Computed values

* AgTl4AlSe8 in P-42m, on the lattice of AgIn4AlSe8: SevenNet-l3i5 (machine-learned potential) (remark: without LO-TO splitting) highest optical phonon frequency at Γ 337 cm-1
* Ga4AlP4Sb in Imm2, -3% biaxial strain in the (001) plane, other dimensions held: GGA-PBEsol (remark: without LO-TO splitting) highest optical phonon frequency at Γ 475 cm-1
* scheelite-type calcium molybdate, +1% biaxial strain in the (001) plane: r²SCAN (remark: without LO-TO splitting) highest optical phonon frequency at Γ 891 cm-1; vs lab value: unstrained CaMoO4 (I41/a): highest zone-centre phonon = 877 cm⁻¹ (Raman spectroscopy)
* 1T-VTe2 in P-3m1: r2SCAN+D3(BJ) (remark: without LO-TO splitting) highest optical phonon frequency at Γ 264 cm-1
* Sc2Te2Se in Cc, +1.5% shear strain between [010] and [001]: PET-OMat-S (machine-learned potential) (remark: without LO-TO splitting) highest optical phonon frequency at Γ 264 cm-1
* W3MoSe8 in P-6m2, +2.4% biaxial strain in the (0001) plane, other dimensions held: r2SCAN+rVV10 (remark: without LO-TO splitting) highest optical phonon frequency at Γ 346 cm-1
* Mg2ScNbO6 in C2/m: GGA-PBEsol (remark: without LO-TO splitting) highest optical phonon frequency at Γ 793 cm-1
* LaScCu2 in P4/mmm, on the lattice of LaScZn2: r²SCAN (remark: without LO-TO splitting) highest optical phonon frequency at Γ 175 cm-1